crystal & symmetry & system & measured & theory & remark & result \\
\hline
Ca₂IrZnC & P4/mmm, tetragonal & at 10 GPa & - & r²SCAN & - & DOS near EF (about ±0.2 eV) 0.425 states/eV per atom \\
Mg3Cd2Zn3O8 & Cm & at 12 GPa & - & LDA & - & calculated energy band gap 0.55 eV \\
InGaSSe & P6₃mc, hexagonal & - & - & BEEF-vdW & - & me* 0.18 mₑ \\
tungsten dioxide & Pbcn, orthorhombic & - & - & SCAN+rVV10 & - & DOS near EF (about ±0.4 eV) 0.246 states/eV per atom \\
Ca2CoPt3 & C2/m & - & - & HSE06 & - & cell volume per atom 18.3 Å³ per atom \\
BaCa₃Pd₆Cu₂ & R3m, rhombohedral & - & - & PBEsol & - & DOS near EF (about ±0.4 eV) 0.409 states/eV per atom \\
Ru₂Rh₂Cu₂AlGa & P4mm, tetragonal & - & - & r²SCAN & - & formation enthalpy -0.22 eV atom⁻¹ \\
Sn₃Si₅C₆Ge₂ & P3m1, trigonal & -0.8% biaxial strain in the (0001) plane & - & HSE06 & - & DOS near EF (about ±0.4 eV) 0.105 states/eV per atom \\
In₆PSb₅ & Pmmm, orthorhombic & - & - & PBEsol & doubtful & reflectance at 589 nm 74.16 %; refractive index at 589 nm 3.032; optical extinction coefficient at a wavelength of 589 nm 5.540; optical extinction coefficient at a wavelength of 193 nm 2.076 \\
SrCa₄MgS₆ & C2/m, monoclinic & - & - & DSH & - & calculated energy band gap 4.23 eV \\
NiPbH₆ & R-3m, rhombohedral & - & - & r²SCAN & - & transverse elastic wave velocity in the polycrystal 2.067 km s⁻¹; Debye temperature ΘD from the average sound velocity 327.5 K \\
SiGe₄ & R-3m, rhombohedral & - & Si0.2Ge0.8 (hexagonal (lonsdaleite, 2H) random alloy, P63/mmc): band gap 0.57 eV (nanostructure, 4 K, photoluminescence) & PBEsol & - & calculated smallest valence-to-conduction band gap at the same k-point 0.172 eV \\
Sm4SbSe3 & I4/mmm & -1% biaxial strain in the (001) plane & - & HSE06 & - & calculated energy band gap 0.00 eV \\
Zr₂InN MAX phase & - & -0.8% biaxial strain in the (0001) plane & - & r2SCAN+rVV10 & - & cell volume per atom 17.2 Å³ per atom \\
galena (lead sulfide) & Fm-3m, cubic & - & volume 26.15 Å³/atom (diffraction) & r²SCAN & - & cell volume per atom 26.7 Å³ per atom \\
AgLi₂IrH₆ & P-3m1, trigonal & +1% biaxial strain in the (0001) plane & - & r²SCAN & - & calculated smallest valence-to-conduction band gap at the same k-point 2.924 eV \\
CoAu₇ & Fm-3m, cubic & - & - & WC & not the ground state & cell volume per atom 16.5 Å³ per atom \\
NiCuIn & Imma & at 4.5 GPa & - & PBEsol & - & cell volume per atom 13.5 Å³ per atom \\
NbRuCo₂ & I4/mmm, tetragonal & - & - & SevenNet-0 (machine-learned potential) & doubtful: it relaxed to a cell whose proportions differ from the given one's by over 8% & Hill-averaged shear modulus GH 46.55 GPa; Hill-averaged Young's modulus 130.5 GPa; elastic stiffness coefficient c11 285.9 GPa; elastic stiffness coefficient c12 206.8 GPa; elastic stiffness coefficient c13 197.4 GPa; elastic stiffness coefficient c33 234.5 GPa \\
Ge₃SbO₄F₃ & P1, triclinic & - & - & PBEsol & - & density 4.183 g/cm^3; mean nearest-neighbour distance 1.928 angstrom; lattice constant a 3.992 angstrom; cell parameter along the b axis 6.826 angstrom; c 7.673 angstrom; ⟨dNN⟩ (Sb site, 4-fold coordination) 1.955 angstrom \\
LiS₂ & Pa-3, cubic & - & - & r2SCAN-L & - & DOS near EF (about ±0.4 eV) 0.930 states/eV per atom \\
AgCu₃Al₆ & P3m1, trigonal & - & - & PET-OMat-S (machine-learned potential) & - & bulk modulus B0 93 GPa \\
Ti₂InC & R3m, rhombohedral & - & Ti2InC (P63/mmc): band gap 0 eV (a metal, no gap) & PBEsol & - & calculated energy band gap 0.00 eV \\
Ag₂MgI₄ & Cmmm, orthorhombic & - & - & r²SCAN & - & calculated smallest valence-to-conduction band gap at the same k-point 1.147 eV \\